DFT results

Cu2Ga2Te3Se (space group C2) was studied in r2SCAN meta-GGA, where its volume equals 25.9 Å^3/atom. melilite-type Ba2MgGe2O7 was studied in HSE06 hybrid DFT, where its calculated bandgap equals 5.48 eV. o-hafnia (space group #29) was studied in G0W0 from r²SCAN, where its calculated difference between the direct and fundamental G0W0 band gaps without excitonic effects equals 0.26 eV. aluminum monoxycarbide (Al2CO) (space group #186) was studied in r²SCAN+rVV10, where its magnetization M equals 0.00 μB/atom. CuPt-ordered GaAs0.5P0.5 was studied in r²SCAN+rVV10, where its calculated bandgap equals 1.49 eV. As measured, GaAs0.5P0.5 (alloy, F-43m) has a band gap of 2.0 eV (300 K). Within r²SCAN+U, rutile TiO2 (space group P42/mnm) is found to have a theoretical density of 4.23 g/cc and a ΔE vs. competing phases of 8 meV per atom. As measured, it has a density of 4.17 g/cm³ (rutile, given as specific gravity). Within r²SCAN+rVV10, L21 ScNi2Ga is found to have an E_form of -0.57 eV atom⁻¹. CdIn4Sb4S (space group #160) was studied in r²SCAN+rVV10, with faces that a learned potential relaxed and DFT didn't, where its energy of formation of a 5 nm nanocrystal based on surface slabs optimised with an ML potential instead of DFT equals -0.131 eV atom⁻¹. Within HSE06 hybrid DFT, orthorhombic perovskite bismuth indate (space group #33) is found to have a calculated minimum direct energy gap of 4.37 eV and a theoretical density of 8.71 g/cc. Within r2SCAN meta-GGA, the barium ruthenium oxide Ba3Ru2O9 (space group #166) is found to have a volume of 13.8 Å^3/atom. Within HSE06 hybrid DFT, BaGa2Te2Se2 (space group #66) is found to have a calculated bandgap of 1.83 eV. the cerium iridium silicide CeIrSi2 (space group #63) was studied in r2SCAN meta-GGA, where its maximum local magnetic moment equals 0.67 Bohr magnetons, its magnetization equals 0.00 T, its magnitude of the spin polarization at the Fermi level equals 0.00 % and its energy of the lowest non-ferromagnetic order relative to the ferromagnetic state equals -5 meV per magnetic atom.